Computed values

Compound  Space group  System  Method  Remark  Highest zone-center phonon [cm-1]  measured
Li₄CuNF₂  Immm, No. 71  -  hybrid DFT (HSE06)  without LO-TO splitting  921  -
ThSF₂  Pmmn, No. 59  -  hybrid DFT (HSE06)  without LO-TO splitting  419  -
Sr₂AgAs  R3̄m, No. 166  -  MACE-MPA-0 (machine-learned potential)  without LO-TO splitting  139  -
YTiC  P4/nmm  on the lattice of YTiO  DFT (PBEsol)  without LO-TO splitting  728  -
Lu₂PbBr₂  R3̄m, No. 166  -  rVV10  without LO-TO splitting  145  -
Zr2Si  I4/mcm  -0.8% biaxial strain in the (001) plane  PET-OMat-S (machine-learned potential)  without LO-TO splitting  337  -
Sn₂SiC  P3m1, No. 156  under uniaxial strain of -1% in the [0001] direction  DFT-LDA  without LO-TO splitting  558  -
Cu₂Te  P6₃/mmc, No. 194  -  PET-OMAD-S (machine-learned potential)  without LO-TO splitting  218  -
L12 Pt3Ag  Pm-3m  -  HISS  without LO-TO splitting  209  -
SrRuPb₂O₆  R3̄, No. 148  -  hybrid DFT (HSE06)  without LO-TO splitting  666  -
Ta₂NbSi₃C₆  P3m1, No. 156  -  MACE-MPA-0 (machine-learned potential)  without LO-TO splitting  694  -
ZnTeO4  P2/c  -  hybrid DFT (HSE06)  without LO-TO splitting  813  -
MoCu₂Al  P4mm, No. 99  -  MACE-MPA-0 (machine-learned potential)  without LO-TO splitting  274  -
Zn5MgS6  C2/m  -  SevenNet-0 (machine-learned potential)  without LO-TO splitting  279  -
Sr₄PtPd  C2/m, No. 12  -  optB88-vdW  without LO-TO splitting  130  -
YInO₃  Pnma, No. 62  -  MACE-MPA-0 (machine-learned potential)  without LO-TO splitting  603  YInO3 (P63cm): highest zone-centre phonon = 611 cm⁻¹ (powder, 295 K, Raman)
Au2GeSe3  Cc  -  DFT (PBEsol)  without LO-TO splitting  274  -
CaZn2Si2  I4/mmm  -  DFT-LDA  without LO-TO splitting  471  -
RbK₃Na₄S₄  I4mm, No. 107  +5.4% shear, axes [100] and [001]  DFT (PBEsol)  without LO-TO splitting  241  -
ZrCu₂  Cmcm, No. 63  -  DFT (r2SCAN)  without LO-TO splitting  205  -
SrPb₂Te₃  P3̄m1, No. 164  -  PET-MAD-S 1.6 (machine-learned potential)  without LO-TO splitting  137  -
Mg₄Pt₂InAl  P6̄m2, No. 187  -  hybrid DFT (HSE06)  without LO-TO splitting  312  -
WMoPt₂  I4/mmm, No. 139  -  PET-OMAD-S (machine-learned potential)  without LO-TO splitting  213  -
Cu2ZrP2  P-3m1  +4.5% uniaxial strain along [0001]  DFT (PBEsol)  without LO-TO splitting  340  -